Ti₄Co₅Ga (space group P4/mmm) by DFT (r2SCAN) => reflectance at 450 nm 54 %, reflectance at 550 nm 51 %, reflectance at 633 nm 49 %, reflectance at 650 nm 50 %
Rb₂PbO₃ (space group Cmc2₁) by r2SCAN shifted to the HSE06 gap => direct optical absorption onset E_onset at 1 μm⁻¹ 2.82 eV, calculated onset energy in excess of the band gap E_g 0.09 eV, direct optical absorption onset E_onset at 10 μm⁻¹ 3.41 eV, coefficient of direct absorption for 589 nm light 0.00 per μm, ideal solar cell efficiency for a 0.5 μm thick absorber with direct absorption only 6.5 %
LuScNi₄ (space group F4̄3m) by DFT (r2SCAN) => average Bader charge of Lu 1.43 e, average Bader charge of Sc 1.49 e, average Bader charge of Ni -0.73 e
Rb₃K₃PuI₈ (space group R3̄m) by r2SCAN+U => plutonium site moment 5.71 Bohr magnetons
C24H16Br4Cu2FeN8 (space group P-1) by hybrid DFT (HSE06) => calculated minimum direct band gap 3.16 eV, calculated energy gap including spin-orbit interaction 3.12 eV
Nb₂FeB₂ (space group P4/mbm) by DFT (r2SCAN) => mean Nb Bader volume 12.4 Å³, mean Fe Bader volume 12.0 Å³, mean B Bader volume 10.2 Å³
Na₂La₂PtO₆ (space group C2) by DFT (r2SCAN) => volume per atom 13.5 Å³/atom
CaMgZn2Ga2 (space group P-3m1) by DFT (r2SCAN) => zz component of the Ga electric-field-gradient tensor in its principal axis system 9.20 ×10²¹ V/m², Ga quadrupolar asymmetry parameter η_Q 0.00, unsigned quadrupole coupling constant (QCC) of Ga 38.0 MHz, highest ν_NQR(Ga) 19.0 MHz
CaLaAl₃O₇ (space group P2₁) by DFT (r2SCAN) => elastic tensor component C11 198 GPa, elastic tensor component C12 70.2 GPa, elastic tensor component C13 70.8 GPa, elastic tensor component C22 209 GPa, elastic tensor component C23 90.6 GPa, elastic tensor component C33 204 GPa
Bi₁₂SiO₂₀ (bismuth silicon oxide) (space group I23) by DFT (r2SCAN) => number of electrons in occupied 6s states per Bi atom 1.7, occupied Bi 6s band centre relative to the VBM -8.16 eV, number of electrons in occupied 6p states per Bi atom 1.4, occupied Bi 6p band centre relative to the VBM -3.26 eV, number of electrons in occupied 3p states per Si atom 0.9, occupied Si 3p band centre relative to the VBM -3.58 eV
YZrCu (space group Cmcm) by DFT (r2SCAN) => electronic DOS at the Fermi energy 0.68 per eV per atom
LaCo₂Sn₂ (space group P4/nmm) by DFT (r2SCAN) => unscreened plasma frequency 2.06 eV, RMS Fermi velocity 2.39 ×10⁵ m/s, λ × ρ_0 31.8 ×10⁻¹⁶ Ω m², lowest free-carrier plasma energy 1.82 eV, largest intraband plasma frequency 2.17 eV, resistivity–mean free path product along the best axis 28.4 ×10⁻¹⁶ Ω m²
V₃O₄F₂ (space group Pc) by r2SCAN+U => formation enthalpy -2.72 eV per atom
Y₂CrAlC (space group P4/mmm) by DFT (r2SCAN) => volume per atom 19.5 Å³/atom
Fr₂K₅O₂Br₃ (space group I4/mmm) by r2SCAN+rVV10 => zz component of the Fr electric-field-gradient tensor in its principal axis system -19.1 ×10²¹ V/m², Fr quadrupolar asymmetry parameter η_Q 0.00, zz component of the O electric-field-gradient tensor in its principal axis system -0.077 ×10²¹ V/m², O quadrupolar asymmetry parameter η_Q 0.00, unsigned quadrupole coupling constant (QCC) of O 0.047 MHz, highest ν_NQR(O) 0.014 MHz
CeAuAl₃ (space group I4mm) by DFT (r2SCAN) => max. atomic-sphere spin moment m_s 0.95 Bohr magnetons; vs experiment: ordered moment = 1.05 μB (for Ce, at 0.3 K, by neutron diffraction, on a powder)
YRh₂Au (space group P4/mmm) by hybrid DFT (HSE06) => calculated electronic band gap 0.00 eV
Cs₂PS₄ (space group P2₁/m) by r2SCAN+rVV10 => minimum phosphorus–sulfur bond distance d_min 1.99 Å, minimum cesium–sulfur bond distance d_min 3.37 Å
C12H9BrCl3NO (space group P-1) by r2SCAN+rVV10 => electron effective mass for density of states calculations 7.7 m0, effective DOS N_c (T = 300 K) 5.4e+20 cm⁻³, energy difference between the first and second conduction bands 0.13 eV, hole eff. mass 13 m0, effective hole mass for density of states calculations 8.3 m0, effective DOS N_v (T = 300 K) 6e+20 cm⁻³
Y₅Ir₂In (space group I4/mcm) by DFT (r2SCAN) => DOS at the Fermi level (SOC included) 0.85 per eV per atom
RbScGeBr₆ (space group P312) by r2SCAN+rVV10 => mean Rb Bader volume 29.4 Å³, mean Sc Bader volume 10.4 Å³, mean Ge Bader volume 17.3 Å³, mean Br Bader volume 40.5 Å³
YAg₃Al₂ (space group Cmcm) by DFT (r2SCAN) => width of the hyperbolic frequency range 0.00 eV, average interband dielectric loss factor ε″ over the 800–2500 nm band 38
Ba₃ScIrO₆ (space group R3̄c) by r2SCAN + SOC => VB spin splitting 0.00 meV, k-linear spin-splitting coefficient of the valence band 0.00 eV Å, spin-splitting energy ΔE (CB) 0.00 meV, conduction band spin splitting parameter α_c 0.00 eV Å
CrMnRhGa (space group F4̄3m) by DFT (r2SCAN) => chromium site moment -2.99 Bohr magnetons, manganese site moment 3.77 Bohr magnetons, rhodium site moment 0.36 Bohr magnetons, gallium site moment 0.03 Bohr magnetons
BaMg₉In₃ (space group C2/m) by DFT (r2SCAN) => elastic tensor component C44 35.7 GPa, elastic tensor component C55 23.2 GPa, elastic tensor component C66 21.4 GPa, elastic tensor component C15 -0.5 GPa, elastic tensor component C25 -2.1 GPa, elastic tensor component C35 1.7 GPa
VRh₄Pt₃ (space group I4/mmm) by DFT (r2SCAN) => V 3d partial density of states at the Fermi level per eV per V atom 0.39, Rh 4d partial density of states at the Fermi level per eV per Rh atom 0.80, Pt 5d partial density of states at the Fermi level per eV per Pt atom 0.48
MgMn₂O₄ (magnesium manganite) (space group Imma) by r2SCAN+U => Néel temperature 144 K, molecular-field ordering temperature 208 K, Curie–Weiss temperature 36 K, magnon bandwidth 58 meV, largest spin-wave velocity 5.6 km s⁻¹, lowest magnon propagation speed 2.9 km s⁻¹; vs experiment: MgMn2O4 (spinel): Néel temperature = 49 K, Curie-Weiss temperature = -500 K
TbZrSb (space group I4/mmm) by r2SCAN+rVV10 => L* 72, a* 2, color parameter b* 0.00, CIELAB chroma C* 2
AgPbScF6 (space group P-31c) by hybrid DFT (HSE06) => calculated minimum direct band gap 5.27 eV, calculated energy gap including spin-orbit interaction 4.82 eV, calculated lowest direct energy gap with spin–orbit effects 4.92 eV
Tl₂Co₃F₈ (space group C2/m) by r2SCAN+U+rVV10 shifted to the HSE06 gap => refractive index extrapolated to infinite wavelength 1.68, ε_∞ 2.82, real part of the complex refractive index at 589 nm 1.71, long-wavelength refractive-index anisotropy 0.036, birefringence at 589 nm 0.045, Abbe coefficient 32
Co₂Ni (space group C2/m) by DFT (r2SCAN) => Co 3d partial density of states at the Fermi level per eV per Co atom 0.90, Ni 3d partial density of states at the Fermi level per eV per Ni atom 0.71
K2InP2S7 (space group C2/m) by r2SCAN+rVV10 => unsigned quadrupole coupling constant (QCC) of In 127 MHz, highest ν_NQR(In) 20.9 MHz